DFT results

PW91 predicts that CoNi2Al6 (I4/mmm, No. 139) has a formation energy of -0.44 eV/atom. PBEsol gives NaAgI2O6 (Pc, No. 7) a formation energy of -0.66 eV/atom. PBEsol predicts that Cs2YAsSe (P-6m2, No. 187) has a formation energy of -0.66 eV/atom. r2SCAN predicts that NbPtS4 (P2/m, No. 10) (remark: doubtful: it includes the strain energy of another functional's geometry) has a formation energy of -0.68 eV/atom. r2SCAN gives TaOTe (Cmmm) (remark: doubtful: it includes the strain energy of another functional's geometry) a formation energy of -1.26 eV/atom. MACE-MPA-0 (machine-learned potential) predicts that WPBr (P-6m2) (remark: doubtful: it includes the strain energy of another functional's geometry) has a formation energy of 0.11 eV/atom. PBE gives Sr2TiPbO6 (P4/mmm, No. 123) (remark: doubtful: it includes the strain energy of another functional's geometry) a formation energy of -2.31 eV/atom. PBEsol predicts that ZnS (P63/mmc, No. 194) has a formation energy of -0.52 eV/atom. In experiments on ZnS (F-43m), the formation enthalpy is -206.1 kJ/mol, or -1.068 eV/atom. SevenNet-0 (machine-learned potential) predicts that Sc2AgGeN4 (P-6m2) has a formation energy of -0.61 eV/atom. SCAN gives cubic PbTiO3 (Pm-3m) (started as Pm-3m) (remark: doubtful: it includes the strain energy of another functional's geometry) a formation energy of -2.55 eV/atom. In the lab, PbTiO3 (P4mm) shows a formation enthalpy of -1194 kJ/mol, or -2.476 eV/atom (298 K, Kubaschewski's thermochemical tables). LDA predicts that SnGeSiO6 (P2) (remark: doubtful: it includes the strain energy of another functional's geometry) has a formation energy of -2.12 eV/atom. PBEsol predicts that Sr2TiSnO6 (I4/m) (remark: doubtful: it includes the strain energy of another functional's geometry) has a formation energy of -2.77 eV/atom. LDA gives CuO (P63/mmc, No. 194) a formation energy of -0.47 eV/atom. As measured, CuO (tenorite, C2/c) has a formation enthalpy of -157.3 kJ/mol (298 K). r2SCAN predicts that Ag2CuAl (C2/c, No. 15) has a formation energy of -0.03 eV/atom. PBE gives BaCoSO (Cmcm, No. 63) a formation energy of -1.44 eV/atom. WC predicts that Sr2NbTiO6 (P4/mmm, No. 123) (remark: doubtful: it includes the strain energy of another functional's geometry) has a formation energy of -3.11 eV/atom. LAK gives GaAlP2 (Cm, No. 8) (Cm configuration, 44% heteroatomic pairs) (remark: doubtful: it includes the strain energy of another functional's geometry) a formation energy of -0.66 eV/atom. PBE gives TaSi4CGe4 (R3m, No. 160) a formation energy of 0.37 eV/atom. PBEsol gives ZrTiN2 (P4/mmm, No. 123) (remark: doubtful: it includes the strain energy of another functional's geometry) a formation energy of -1.89 eV/atom. PBE predicts that Ti2CuAl (Pmmm, No. 47) (remark: doubtful: it includes the strain energy of another functional's geometry) has a formation energy of -0.22 eV/atom. TPSS predicts that CdZn3Se4 (Amm2, No. 38) (remark: doubtful: it includes the strain energy of another functional's geometry) has a formation energy of -0.60 eV/atom. PET-MAD-S 1.6 (machine-learned potential) predicts that Y3Ga2N5 (C2/m, No. 12) has a formation energy of -1.17 eV/atom. SCAN predicts that IrMnS4 (P21/c, No. 14) (remark: doubtful: it includes the strain energy of another functional's geometry) has a formation energy of -0.56 eV/atom. LDA gives HfSSe (P3m1, No. 156) a formation energy of -1.60 eV/atom.